According to DFT (PBEsol), orthorhombic ordered Si₀.₅Sn₀.₅ in Fmmm (-2.4% biaxial strain in the (010) plane) (remark: without LO-TO splitting) has a maximum zone-center phonon frequency (no LO-TO splitting) of 449 1/cm. According to DFT (PBEsol), tetragonal PbSnZr₂O₆ in P4/mmm has a density ρ of 7.088 g/cc, an average nearest-neighbour interatomic distance of 2.238 Å, a cell parameter a of 4.137 Å, a c of 8.274 Å and a ⟨d⟩ from the Zr site to its 6 NNs of 2.068 Å. According to PBE+U, triclinic KS₂VO₇ in P1 has a largest atomic spin magnetic moment of 1.900 μB. According to DFT (PBEsol), monoclinic Hf₂SiN₄ in Cc has an average electron effective mass of 1.30 m₀. According to PBE+D3(BJ), rhombohedral Bi₃SbTe₆ in R3m (+2% biaxial strain in the (0001) plane) has a cell parameter a of 4.446 Å, a c of 59.00 Å, a density ρ of 7.470 g/cc, an average nearest-neighbour interatomic distance of 3.102 Å, a d_min(Te–first shell) of 3.038 Å and a first-shell Te bond distance (max.) of 3.256 Å. According to DFT (PBEsol), rock-salt stannous selenide (-1% biaxial strain in the (001) plane) has an energy relative to the unstrained structure of 3.078 meV per atom and an average in-plane stress (tensile positive) of -1.690 GPa. At the LAK level, orthorhombic TiCu in Pmma shows a near-Fermi-level density of states (DOS, window half-width ≈ 0.2 eV) of 0.615 states/eV per atom, a mean Fermi speed of 3.354 10⁵ m/s, a spin polarization near EF of 30.67 % and a largest atomic spin magnetic moment of 0.720 μB. According to PBE+D3(BJ), trigonal ordered NbS₁.₅Se₀.₅ in P3m1 (-1% biaxial strain in the (0001) plane) has a near-Fermi-level density of states (DOS, window half-width ≈ 0.2 eV) of 0.868 states/eV per atom, an energy relative to the unstrained structure of 2.927 meV per atom and an average in-plane stress (tensile positive) of -2.316 GPa. At the DFT (PBE) level, orthorhombic Fe₃TlSn in Pnma shows a net magnetization of 1.37 μB/atom. At the DFT (PBEsol) level, orthorhombic GdYGe₂ in Amm2 (+1% biaxial strain in the (100) plane, other dimensions held) shows an average nearest-neighbour interatomic distance of 2.818 Å, a d_min(Gd–first shell) of 2.976 Å and a first-shell Gd bond distance (max.) of 3.228 Å. At the DFT (PBE) level, Sc3InN4 in Pmmm shows an energy relative to the ordered Fmmm structure of -2.042 meV per atom. At the DFT (PBEsol) level, monoclinic ScCu₂AlO₄ in C2/m shows a d_min(Al–first shell) of 1.903 Å and a first-shell Al bond distance (max.) of 1.962 Å. According to SCAN, monoclinic ordered NiGe₀.₂₅Si₀.₇₅ in P2₁ (remark: doubtful: it includes the strain energy of another functional's geometry) has a ΔHf of -0.47 eV atom⁻¹. According to DFT-LDA, trigonal Ga₃PAsSb in P3m1 (-1.5% biaxial strain in the (0001) plane) has an energy relative to the unstrained structure of 5.262 meV per atom and an average in-plane stress (tensile positive) of -2.480 GPa. According to HSE06+D3(BJ)-ATM, CsAuCuCl3 in Ama2 (+1.6% uniaxial strain along [100]) has a computed minimum direct band gap of 2.431 eV. At the DFT (r2SCAN) level, tetragonal In₂AlAs₂Sb in I4̄m2 shows a cell volume per atom of 28.5 Å3/atom. According to DFT (PBE), a two-dimensional (2D) nanosheet of InSbSeTe₂ (-1% biaxial strain in its plane) has an average nearest-neighbour interatomic distance of 2.940 Å, a vertical distance between the top and bottom atoms of 6.899 Å, a d_min(Sb–first shell) of 2.983 Å and a first-shell Sb bond distance (max.) of 3.021 Å. According to DFT (PBEsol), monoclinic B₃N₂P in Cm (-1.2% uniaxial strain along [010]) has an energy relative to the unstrained structure of 2.031 meV per atom and a uniaxial stress σ (positive in tension) of -7.076 GPa. At the PET-MAD-S 1.6 (machine-learned potential) level, Ba2OI2 in Ibam (-2.25% biaxial strain in the (001) plane) shows an energy relative to the unstrained structure of 5.972 meV per atom and an average in-plane stress (tensile positive) of -1.253 GPa. At the DFT (r2SCAN) level, monoclinic CoNi₂Cu in P2/m (-2.4% uniaxial strain along [010]) shows a near-Fermi-level density of states (DOS, window half-width ≈ 0.2 eV) of 0.869 states/eV per atom, a mean Fermi speed of 3.317 10⁵ m/s, a spin polarization near EF of -67.32 % and a largest atomic spin magnetic moment of 1.921 μB. According to HSE06@PBE, orthorhombic Pb₂BiTaO₆ in Amm2 (-0.75% biaxial strain in the (001) plane) has a computed minimum direct band gap of 2.644 eV. According to MACE-MPA-0 (machine-learned potential), In2Si3O9 in P63/mcm has a shear modulus (VRH average) of 44.41 GPa, an E_Hill of 119.8 GPa, a Voigt-Reuss-Hill Poisson ratio ν_VRH of 0.349, a longitudinal wave speed cL in a polycrystal of 6.727 km s⁻¹, a polycrystalline transverse sound velocity of 3.238 km s⁻¹ and a Debye temperature (elastic) of 463.1 K. At the DFT (r2SCAN) level, D03 triiron aluminide (remark: doubtful) shows a lowest optical-branch frequency at the BZ center (negative for an imaginary mode) of 182.9 1/cm. According to TPSS, MnWO4 in P2/c (spins ferromagnetic) has a net magnetization of 0.83 μB/atom. At the DFT (PBEsol) level, Fe2SeTe in P-6m2 (-1.5% uniaxial strain along [1-100]) shows a net magnetization of 0.80 μB/atom. At the DFT (PBE) level, tetragonal MnFePd₆ in P4/mmm shows a near-Fermi-level density of states (DOS, window half-width ≈ 0.2 eV) of 0.747 states/eV per atom, a spin polarization near EF of -18.47 % and a largest atomic spin magnetic moment of 3.912 μB. According to DFT (PBEsol), wurtzite gallium monophosphide in P6₃mc (+1% uniaxial strain along [11-20], other dimensions held) (remark: doubtful) has a one-third of the trace of the high-frequency dielectric tensor of 10.43 and a directionally averaged long-wavelength refractive index of 3.229. As measured, unstrained GaP (F-43m) has an electronic permittivity of 9.091 and a refractive index of 3.0379 (at 2000 nm, minimum deviation in a prism). According to EAM (force field), tetragonal Co₂NiPt in I4/mmm has a lowest optical-branch frequency at the BZ center (negative for an imaginary mode) of 147.7 1/cm. At the HSE06@PBE level, trigonal In₈Te₃Se₃S₂ in P3m1 (+3.6% shear strain between [11-20] and [0001]) (remark: doubtful: the k-points may have missed a band edge, or a crossing of bands) shows a computed band-gap energy of 0.48 eV. At the PBE+D3(BJ) level, monoclinic Bi₂Sb₄Se₂Te₇ in C2/m (+0.8% uniaxial strain along [010]) shows a cell volume per atom of 30.9 Å3/atom. At the SevenNet-l3i5 (machine-learned potential) level, trigonal ZrNb₅CN₅ in P3m1 (at 8 GPa) shows a cell volume per atom of 11.0 Å3/atom. At the DFT (PBE) level, hexagonal Hf₃GeSn₂ in P6̄m2 shows a density ρ of 9.979 g/cc, an average nearest-neighbour interatomic distance of 2.847 Å, a cell parameter a of 3.952 Å and a ⟨d⟩ from the Hf site to its 4 NNs of 2.852 Å.